DFT results

Task: estimate the GGA-PBEsol result for MoRuN2 (space group No. 123).
Answer: V/N 9.8 Å³/atom

Task: estimate the GGA-PBEsol result for NiPtFe (space group No. 156) ((0001)-plane biaxial strain: +2%, cell clamped out of plane).
Answer: average distance from each atom to its closest neighbor 2.526 angstrom, shortest Ni nearest-neighbour distance 2.461 angstrom and maximum first-shell Ni–neighbour separation r_max 2.693 angstrom

Task: estimate the PET-OMat-S (machine-learned potential) result for NiIr2RuSi8 (space group No. 8).
Answer: V/N 15.0 Å³/atom

Task: estimate the GGA-PBEsol result for Cs3BrI2 (space group C2/m) (+2% biaxial strain in the (010) plane).
Answer: CBM effective mass 0.29 m₀

Q: What does PBE+U give for MgNaHBr2 (space group No. 47)?
A: The directionally averaged hole effective mass (harmonic mean) is 1.201 m₀.

Task: estimate the GGA-PBE result for ordered Mo0.5W0.5Se2 (space group No. 164) (+1.2% [11-20] uniaxial strain).
Answer: directionally averaged hole effective mass (harmonic mean) 0.892 m₀

Task: estimate the r²SCAN result for AuNaC2N2 (space group No. 148) (at 10 GPa).
Answer: ΔV/V -20.95 %

Task: estimate the WC result for B2 MnPt (space group Pm-3m) (remark: not the ground state; doubtful).
Answer: near-Fermi-level density of states (DOS, window half-width ≈ 0.2 eV) 0.738 states/eV per atom, Fermi-surface average of vF 4.075 10⁵ m/s and spin polarization near the Fermi level -51.59 %

Q: What does r²SCAN give for W3Nb2C2N3 (space group No. 187) ((0001) plane strained biaxially by +2%)?
A: The near-Fermi-level density of states (DOS, window half-width ≈ 0.2 eV) is 0.241 states/eV per atom and the mean in-plane stress σ∥ (positive = tensile) is 14.88 GPa.

Q: What does GGA-PBE give for a sheet of GaGe2SbS5 (on the lattice of ScGe2SbS5) (remark: doubtful)?
A: The valence band maximum below the vacuum level is 5.37 eV.

Task: estimate the LDA result for monoclinic hafnium(IV) oxide ((001) plane strained biaxially by +4.5%).
Answer: computed Eg^dir 3.911 eV
When unstrained HfO2 (monoclinic, P21/c) is measured, the smallest direct gap is 5.61 eV (powder, 300 K, diffuse reflectance).

Task: estimate the PBE+D3(BJ) result for MoWV2S8 (space group No. 25) ((010) plane strained biaxially by -1.6%).
Answer: a-axis length 3.094 angstrom, cell length b 11.85 angstrom, lattice parameter c 5.371 angstrom, density ρ 5.381 g/cm^3, average distance from each atom to its closest neighbor 2.343 angstrom and shortest V nearest-neighbour distance 2.328 angstrom

Task: estimate the r2SCAN+D3(BJ) result for ReO3-type aluminium trifluoride ((001) plane strained biaxially by +2%) (remark: doubtful).
Answer: directionally averaged hole effective mass (harmonic mean) 2.383 m₀

Q: What does r2SCAN+D3(BJ) give for InB5N6 (space group P-6m2) (remark: doubtful)?
A: The near-Fermi-level density of states (DOS, window half-width ≈ 0.4 eV) is 0.075 states/eV per atom.

Task: estimate the AM05 result for MoW2Ge2Si4 (space group No. 8).
Answer: near-Fermi-level density of states (DOS, window half-width ≈ 0.2 eV) 0.119 states/eV per atom

Q: What does GGA-PBE give for Ni4SiAs8 (space group I41/a)?
A: The formation enthalpy is -0.06 eV per atom.